Calculations on PtSnSb [P2/m] with DFT (PBEsol) yield a bulk modulus of 103 GPa.
With DFT (r2SCAN), we obtain for ZrTiInN [P-3m1] a bulk modulus of 143 GPa.
Calculations on CuDy2Ge4O12 [#2] with DFT (r2SCAN) yield a bulk modulus of 103 GPa.
Calculations on AuAg2Br6 [#14] with DFT (r2SCAN) yield a bulk modulus of 14 GPa.
Calculations on K2NiF4-type MgK2F4 with r²SCAN+rVV10 yield a bulk modulus of 57 GPa.
With DFT (r2SCAN), we obtain for ZnTe a bulk modulus of 50 GPa. Experiment gives ZnTe (F-43m) a bulk modulus of 51 GPa.
Calculations on Ni4MgO8 [#166] with r²SCAN+U yield a bulk modulus of 127 GPa.
Calculations on NbHf7N8 [#225] with DFT (r2SCAN) yield a bulk modulus of 284 GPa.
Calculations on Nb3Te2 [#139] with r²SCAN+D3 yield a bulk modulus of 68 GPa.
With DFT (r2SCAN), we obtain for half-Heusler SnAuTm a bulk modulus of 95 GPa.
Calculations on Ir2MgNd2 [#127] with DFT (r2SCAN) yield a bulk modulus of 93 GPa.
With DFT (r2SCAN), we obtain for Pt2Nb [#71] a bulk modulus of 264 GPa.